DFT results

We ran r2SCAN meta-GGA on CeClMoO4 (#7) and found that its volume is 15.8 Å³/atom. Measurements on it find a volume of 15.71 Å³/atom (297 K, diffraction). When CuRbS3Zr (#63) is calculated with DFT (PBE), the volume is 23.2 Å³/atom. When Cs3Sb2I9 (P-3m1) (on the r2SCAN+rVV10 structure) is calculated with G0W0@r2SCAN, the calculated band-gap energy is 2.38 eV. Measurements on Cs3Sb2I9 (P-3m1) find a band gap of 2.05 eV (layered perovskite). We ran r2SCAN+rVV10 on K2AgIn3Se6 (C2/c) and found that its volume is 29.9 Å³/atom. When K2AgIn3Se6 (C2/c) is measured, the volume is 29.69 Å³/atom (293 K, diffraction). We ran r2SCAN+rVV10 on Tl4PbTe3 (I4/mcm) and found that its calculated min. direct gap is 0.36 eV. As measured, it has a band gap of 0.19 eV (tetragonal, single crystal, ellipsometry / UV-vis diffuse reflectance). When cubic perovskite KMnF3 (Pm-3m) is calculated with HSE06+D3, the unit-cell parameter a is 4.175 angstrom. Measurements on KMnF3 (Pm-3m) find a = 4.189 Å (cubic perovskite, 298 K). We ran DFT (PBE) on α-Bi2Te3 (remark: without LO-TO splitting) and found that its highest Γ-point phonon frequency is 137 1/cm. Measurements on it find a highest zone-centre phonon of 134 cm⁻¹ (single crystal, 298 K, A1g Raman mode, bulk, Raman spectroscopy). We ran r2SCAN+D4 on pyrope garnet Al2Mg3O12Si3 and found that its unit-cell parameter a is 11.420 angstrom. In experiments on it, a = 11.454 Å (pyrope (garnet), 296 K, X-ray diffraction). We ran rev-vdW-DF2 on Ba2ClCsS4Sn (#14) and found that its volume is 30.7 Å³/atom. When it is measured, the volume is 30.44 Å³/atom (153 K, diffraction). When NaP2S6Yb (#2) is calculated with BLYP, the spin contribution to the Yb magnetic moment is 0.49 μ_B. We ran rev-vdW-DF2 on sillenite Bi12GeO20 and found that its ΔHf is -1.38 eV/atom. When As2Zn3 (#137) is calculated with MS2, the ΔHf is -0.08 eV/atom. When it is measured, the formation enthalpy is -136 kJ/mol. We ran HSE06 hybrid DFT on Al2NiY (#63) and found that its ΔHf is -0.71 eV/atom. When fluorite-type H2La is calculated with DFT-LDA, the ΔHf is -0.75 eV/atom. Experimentally, it has a formation enthalpy of -207.5 kJ/mol. When haydeeite (Cl2Cu3H6MgO6) is calculated with vdW-DF2, the spin contribution to the Cu magnetic moment is 0.60 μ_B. We ran RPBE on cubic O7P2Si (#205) and found that its ΔHf is -2.05 eV/atom. We ran vdW-DF2 on rock-salt RbI (Fm-3m) and found that its transverse optical phonon frequency at the Γ point is 76.7 1/cm. In the lab, it shows a zone-centre TO phonon of 75.9 cm⁻¹ (NaCl structure, hyper-Raman). We ran revTPSS on cubic BAs (F-43m) and found that its single-crystal elastic constant C33 is 278 GPa, its single-crystal elastic constant C44 is 149 GPa and its single-crystal elastic constant C66 is 149 GPa. Experiment gives it a C44 of 173 GPa (single crystal, 295 K, picosecond interferometry). When yttrium iron garnet (Fe5O12Y3) (on the r2SCAN+U structure) is calculated with LC-ωPBE, the calculated band-gap energy is 8.45 eV. Experimentally, it has a band gap of 2.8 eV. When LiCa3OsO6 (R-3c) is calculated with HSE06+D3, the unit-cell parameter a is 9.150 angstrom and the c-axis lattice parameter is 10.598 angstrom. Experimentally, it has a = 9.274, c = 10.78 Å (290 K, diffraction). When hedenbergite (CaFeO6Si2) is calculated with rVV10, the magnetization M is 0.40 μB/atom. When bcc Fe (Im-3m) is calculated with r2SCAN+D3, the magnetization M is 2.64 μB/atom. When Fe (Im-3m) is measured, the saturation moment per atom is 2.2 μB (bcc, 0 K). We ran r2SCAN+D4 on CeCoIn5 (#123) and found that its G_iso is 42.5 GPa, its Young's modulus (isotropic average) is 105 GPa, its isotropic Poisson ratio ν is 0.242, its single-crystal elastic constant C11 is 124 GPa, its single-crystal elastic constant C12 is 28.2 GPa and its single-crystal elastic constant C13 is 44.3 GPa. When C15 GdIr2 is calculated with vdW-DF2, the spin contribution to the Gd magnetic moment is 6.96 μ_B.